crystal & symmetry & system & theory & remark & result & experiment \\
\hline
HfNb$_2$N$_3$ & I4/mmm, tetragonal & +2% uniaxial deformation along [001] & rSCAN & - & electronic density of states near the Fermi level (within about 0.2 eV) 0.332 states/eV per atom & - \\
LaOBiTe$_2$ & P4/nmm, tetragonal & - & SevenNet-l3i5+D3(BJ) (machine-learned potential) & - & lowest zone-centre optic mode frequency (negative when imaginary) 16.97 cm^-1 & - \\
In$_2$SbAs & P$\bar{4}$m2, tetragonal & - & MACE-MPA-0 (machine-learned potential) & - & lowest zone-centre optic mode frequency (negative when imaginary) 48.01 cm^-1 & - \\
hexagonal diamond Sn & P63/mmc & - & rSCAN & - & volume 35.3 Å3/atom & Sn (I41/amd): volume = 27.06 Å³/atom (298 K, diffraction) \\
In$_3$Ga$_2$AlAs$_6$ & P3m1, trigonal & - & DFT (r2SCAN) & - & incompressibility 64 GPa & - \\
Nb3Ti2Si3 & P63/mcm & - & PET-OMAD-S (machine-learned potential) & - & incompressibility 157 GPa & - \\
NbMo & Cmmm & - & DFT (PBEsol) & - & electronic density of states near the Fermi level (within about 0.2 eV) 0.605 states/eV per atom; mean carrier speed at the Fermi energy 7.916 10⁵ m/s & - \\
ZrTa$_2$Mo & P2/m, monoclinic & P = 10 GPa & LAK & - & electronic density of states near the Fermi level (within about 0.2 eV) 0.952 states/eV per atom; mean carrier speed at the Fermi energy 3.980 10⁵ m/s & - \\
Pb3CdSe4 & C2/m & - & PET-MAD-S 1.6 (machine-learned potential) & - & volume 27.8 Å3/atom & - \\
ScGe & Cmcm & - & DFT (r2SCAN) & doubtful: it includes the strain energy of another functional's geometry & formation enthalpy -0.91 eV/atom & - \\
Ca$_2$SiO$_4$ & P2$_1$/c, monoclinic & - & PBE+D3(BJ) & - & formation enthalpy -3.13 eV/atom & formation enthalpy = -538 kcal/mol, or -3.333 eV/atom (β, single crystal, 298 K) \\
ScSb3Se3Te3 & Cm & at 3 GPa & DFT (PBE) & - & longest Sb bond length in the first coordination shell 3.462 Å; ΔV/V$_0$ -16.50 % & - \\
AlB$_7$N$_8$ & Imm2, orthorhombic & P = 8 GPa & PET-OMat-S+D3(BJ) (machine-learned potential) & - & volume 8.1 Å3/atom & - \\
WMoN$_2$I$_2$ & P$\bar{6}$m2, hexagonal & - & PBE+D3(BJ) & - & volumetric mass density 9.801 g/cm3; mean distance to the closest neighbouring atom 2.449 Å; lattice parameter along the a axis 3.131 Å; lattice parameter c 11.21 Å; average distance from the I site to its 3 nearest neighbors 2.772 Å & - \\
Ca2AgSn & Amm2 & +1.2% biaxial strain in the (100) plane & revPBE & doubtful: the k-mesh, or the interpolation on it, may be too coarse & electronic density of states near the Fermi level (within about 0.2 eV) 0.548 states/eV per atom; mean carrier speed at the Fermi energy 4.275 10⁵ m/s & - \\
TiWO$_5$ & Pmn2$_1$, orthorhombic & P = 5 GPa & DFT (r2SCAN) & - & longest Ti bond length in the first coordination shell 1.692 Å; ΔV/V$_0$ -3.072 % & - \\